Computed values

Nb₂TaTi in P4/mmm, no. 123 by r2SCAN → shear modulus G 30.9 GPa, E 86.7 GPa, Poisson's ratio σ 0.40, volumetric mass density 9.68 g/cm³, bulk modulus 147 GPa, elastic anisotropy (universal index) 0.09
Lu₂Si₂O₇ in P2₁/c, no. 14 by r2SCAN → shear modulus G 74.0 GPa, E 191 GPa, Poisson's ratio σ 0.29, volumetric mass density 6.30 g/cm³, bulk modulus 152 GPa, elastic anisotropy (universal index) 0.89; vs measured: Lu2Si2O7 (C2/m): Young's modulus = 178 GPa; Lu2Si2O7 (thortveitite type, monoclinic, C2/m): density = 6.23 g/cm³
MnMgO₃ in R3̄, no. 148 by r2SCAN+U → shear modulus G 103 GPa, E 260 GPa, Poisson's ratio σ 0.26, volumetric mass density 4.37 g/cm³, bulk modulus 180 GPa, elastic anisotropy (universal index) 0.08
C₆H₂₆As₂Mn₃N₈S₆ in P1̄, no. 2 by r2SCAN+rVV10 → shear modulus G 11.0 GPa, E 28.2 GPa, Poisson's ratio σ 0.29, volumetric mass density 2.21 g/cm³, bulk modulus 21.0 GPa, elastic anisotropy (universal index) 1.4